Calculations on orthorhombic NaHZnSiO4 (P212121) (biaxially strained by +0.75% in the (100) plane) with HSE06@PBE yield a calculated direct gap Eg,dir of 5.404 eV.
Calculations on a sheet of SrSn3O4 with HSE06@PBE (remark: doubtful) yield an ionization energy of 3.86 eV.
With non-SCC DFTB (tight binding), we obtain for α-cristobalite SiO2 (7.5 GPa) a volume of 10.1 Å3/atom. Measurements on SiO2 (P41212) at ambient pressure find a volume of 14.11 Å³/atom (10 K, diffraction).
Calculations on tetragonal Ru2LaAs2 (I4/mmm) with DFT (PBEsol) yield a lowest zone-center optical phonon frequency (negative if imaginary) of 98.05 cm-1.
Calculations on Ag2InSn (P-6m2) (-1.5% uniaxial strain along [0001]) with DFT (PBEsol) (remark: doubtful) yield an average band velocity magnitude at EF of 9.432 10⁵ m/s.
Calculations on Tl2BrI (P4/mmm) with DFT (PBEsol) yield a lowest zone-center optical phonon frequency (negative if imaginary) of 14.26 cm-1 and a mean electronic dielectric constant ε∞ of 5.964.
With PBE+D3(BJ), we obtain for hexagonal VWS4 (P-6m2) (biaxially strained by -0.5% in the (0001) plane) a magnetic moment per atom of 0.12 Bohr magnetons per atom.
Calculations on trigonal Al4In2N3Sb3 (P3m1) (2 GPa) with rVV10+SOC yield a volume of 19.1 Å3/atom.
Calculations on monoclinic CrK2RbO3 (C2/m) with PBE+U yield a magnetic moment per atom of 0.00 Bohr magnetons per atom.
Calculations on NbCo2Ga (P4/mmm) with DFT (PBE) yield a lowest zone-center optical phonon frequency (negative if imaginary) of 142.5 cm-1.
Calculations on TiPtSSe3 (P3m1) with r2SCAN+D3(BJ) (remark: doubtful) yield an electronic density of states near the Fermi level (within about 0.2 eV) of 0.187 states/eV per atom.
With PBE+D3(BJ), we obtain for hexagonal AlGaB2N4 (P-6m2) (4 GPa) a volume of 10.3 Å3/atom.
Calculations on trigonal HfZr2O6 (P-3m1) with SevenNet-l3i5+D3(BJ) (machine-learned potential) yield a volume of 11.0 Å3/atom.
Calculations on trigonal SnVSe4 (P-3m1) (biaxially strained by +0.75% in the (0001) plane) with PBE+D3(BJ) yield a volume of 22.5 Å3/atom.
With r2SCAN meta-GGA, we obtain for monoclinic MnSbSe2I (C2/m) (spin polarization neglected) an a-axis lattice constant of 13.34 Å, a lattice parameter b of 3.843 Å, a lattice constant c of 9.380 Å, a crystal density of 6.387 g/cc and an average nearest-neighbor distance of 2.547 Å. When MnSbSe2I (C2/m) is measured, a = 13.319, b = 4.036, c = 10.105 Å (153 K, X-ray diffraction, on the paper's own axes).
With DFT (PBE), we obtain for orthorhombic ordered W0.5Mo0.5 (Cmmm) (biaxially strained by -1.2% in the (001) plane) (remark: doubtful) an elastic strain energy of 7.530 meV atom⁻¹.